- β-SiC: DFT-PBEsol directionally averaged hole effective mass (harmonic mean) 0.491 m₀; vs experiment: hole mass = 0.45 m_e (3C)
- wurtzite ZnO: DFT-PBE directionally averaged hole effective mass (harmonic mean) 0.439 m₀; vs experiment: hole mass = 0.59 m_e (wurtzite)
- anatase TiO₂ (space group I4₁/amd), under 2.5 GPa pressure: DFT-PBE directionally averaged hole effective mass (harmonic mean) 1.470 m₀; vs experiment: TiO2 (anatase, I41/amd) at ambient pressure: hole mass = 0.8 m_e
- zinc-blende ZnS, ε_biax = +2.4% in the (001) plane: r2SCAN+D3(BJ) directionally averaged hole effective mass (harmonic mean) 0.398 m₀, energy relative to the unstrained structure 6.151 meV per atom, average in-plane stress (σxx + σyy)/2 (tensile > 0) 2.155 GPa; vs experiment: unstrained ZnS (zincblende, F-43m): hole mass = 0.59 m_e (300 K)
- AlBNP (space group P3m1), -0.5% uniaxial strain along [11-20]: DFT-PBE directionally averaged hole effective mass (harmonic mean) 0.395 m₀, energy relative to the unstrained structure 0.327 meV per atom, uniaxial tensile stress (negative in compression) -1.705 GPa
- ScInN2 (space group P-4m2), -1% biaxial strain in the (001) plane: rSCAN directionally averaged hole effective mass (harmonic mean) 1.077 m₀, energy relative to the unstrained structure 1.264 meV per atom, average in-plane stress (σxx + σyy)/2 (tensile > 0) -1.359 GPa
- beryllium zinc sulfide (BeZnS₂) (space group P4̄m2), -3.6% strain along the [001] axis, no transverse cell relaxation: SCAN directionally averaged hole effective mass (harmonic mean) 0.449 m₀, energy relative to the unstrained structure 10.00 meV per atom, uniaxial tensile stress (negative in compression) -5.202 GPa
- cubic BAs (space group F4̄3m), ε_biax = +2.4% in the (001) plane: DFT (LDA) directionally averaged hole effective mass (harmonic mean) 0.217 m₀
- rutile SnO₂, under biaxial strain of +2.25% in the (001) plane, other dimensions fixed: DFT (LDA) directionally averaged hole effective mass (harmonic mean) 1.508 m₀, energy relative to the unstrained structure 13.94 meV per atom, average in-plane stress (σxx + σyy)/2 (tensile > 0) 7.946 GPa
- Al₂AsSb (space group P4̄m2), under 2 GPa pressure: RPBE directionally averaged hole effective mass (harmonic mean) 0.214 m₀
- zinc-blende ZnTe, under 1.5 GPa pressure: DFT (LDA) directionally averaged hole effective mass (harmonic mean) 0.190 m₀; vs experiment: ZnTe (zincblende, F-43m) at ambient pressure: hole mass = 0.68 m_e (300 K)
- fluorite-type SrCl2 (space group Fm-3m): rSCAN directionally averaged hole effective mass (harmonic mean) 1.077 m₀
- nitratine (NaNO₃), under 2.5 GPa pressure: DFT-PBEsol (remark: doubtful) directionally averaged hole effective mass (harmonic mean) 6.498 m₀
- antifluorite Rb₂Se (space group Fm3̄m): AM05 directionally averaged hole effective mass (harmonic mean) 5.128 m₀
- zinc-blende CdTe: DFT-PBE directionally averaged hole effective mass (harmonic mean) 0.135 m₀; vs experiment: hole mass = 0.66 m_e (zincblende, 77 K)
- zinc-blende GaAs (space group F4̄3m), ε_biax = -1.5% in the (111) plane: DFT-PBEsol directionally averaged hole effective mass (harmonic mean) 0.081 m₀, GH 43.84 GPa, VRH Young's modulus 110.7 GPa, energy relative to the unstrained structure 5.838 meV per atom, average in-plane stress (σxx + σyy)/2 (tensile > 0) -2.586 GPa; vs experiment: unstrained GaAs (F-43m): hole mass = 0.5 m_e (298 K), shear modulus = 47 GPa (polycrystal, 298 K), Young's modulus = 118 GPa
- c-BN, ε_biax = -1% in the (111) plane: DFT-r2SCAN directionally averaged hole effective mass (harmonic mean) 0.502 m₀, energy relative to the unstrained structure 4.361 meV per atom, average in-plane stress (σxx + σyy)/2 (tensile > 0) -11.34 GPa
- rock-salt CaS (space group Fm-3m), at 2 GPa: DFT-PBEsol directionally averaged hole effective mass (harmonic mean) 0.462 m₀, GH 44.73 GPa, VRH Young's modulus 110.6 GPa, elastic tensor component C11 159.5 GPa, elastic tensor component C12 25.02 GPa
- Zn₂STe (space group P3m1), under 2 GPa pressure: DFT (LDA) directionally averaged hole effective mass (harmonic mean) 0.257 m₀
- rhombohedral LaGaO₃ (space group R3̄c): DFT-PBE (remark: doubtful) directionally averaged hole effective mass (harmonic mean) 1.293 m₀
- w-AlN, ε_biax = -2.25% in the (0001) plane: DFT (LDA) directionally averaged hole effective mass (harmonic mean) 0.892 m₀, energy relative to the unstrained structure 16.95 meV per atom, average in-plane stress (σxx + σyy)/2 (tensile > 0) -11.65 GPa
- PbHCl (space group P4/nmm), fixed PbFCl cell: DFT-r2SCAN (remark: doubtful) directionally averaged hole effective mass (harmonic mean) 0.460 m₀
- potassium calcium fluoride (KCaF₃) (space group Pm3̄m): DFT-PBEsol (remark: doubtful) directionally averaged hole effective mass (harmonic mean) 3.597 m₀
- cuprite (Cu₂O): DFT-PBEsol directionally averaged hole effective mass (harmonic mean) 0.346 m₀, GH 5.70 GPa, VRH Young's modulus 16.85 GPa, elastic tensor component C11 140.0 GPa, elastic tensor component C12 125.1 GPa; vs experiment: hole mass = 0.58 m_e (cyclotron resonance), shear modulus = 10.3 GPa (Cu2O type, 293 K, Hill average from single-crystal elastic constants, ultrasonic pulse), Young's modulus = 30.12 GPa (cuprite, 293 K), C11 = 121 GPa (cuprite, simple cubic, quoted earlier experiment), C12 = 105 GPa (cuprite, simple cubic, quoted earlier experiment)
- scheelite-type SrWO₄: DFT (LDA) (remark: doubtful) directionally averaged hole effective mass (harmonic mean) 2.268 m₀
- strontium sulfide (SrS) (space group Fm3̄m), fixed BaS cell: rev-vdW-DF2 directionally averaged hole effective mass (harmonic mean) 0.574 m₀
- hafnium platinum silicide (HfPtSi) (space group F4̄3m), ε_biax = +2.4% in the (001) plane: vdW-DF-C09 directionally averaged hole effective mass (harmonic mean) 0.410 m₀, energy relative to the unstrained structure 14.74 meV per atom, average in-plane stress (σxx + σyy)/2 (tensile > 0) 5.233 GPa
- MgGeN₂ (space group R3̄m): SCAN directionally averaged hole effective mass (harmonic mean) 0.672 m₀
- rock-salt CsCl: DFT-r2SCAN (remark: doubtful) directionally averaged hole effective mass (harmonic mean) 2.156 m₀
- Ca₃NSb (space group Pm3̄m): DFT-PBE directionally averaged hole effective mass (harmonic mean) 0.152 m₀
- cubic ZrOS: DFT-PBEsol directionally averaged hole effective mass (harmonic mean) 0.627 m₀, GH 54.61 GPa, VRH Young's modulus 145.4 GPa, elastic tensor component C11 211.2 GPa, elastic tensor component C12 110.2 GPa
- cesium strontium chloride (CsSrCl₃) (space group Pm3̄m), fixed CsCdCl₃ cell: DFT-r2SCAN (remark: doubtful) directionally averaged hole effective mass (harmonic mean) 1.629 m₀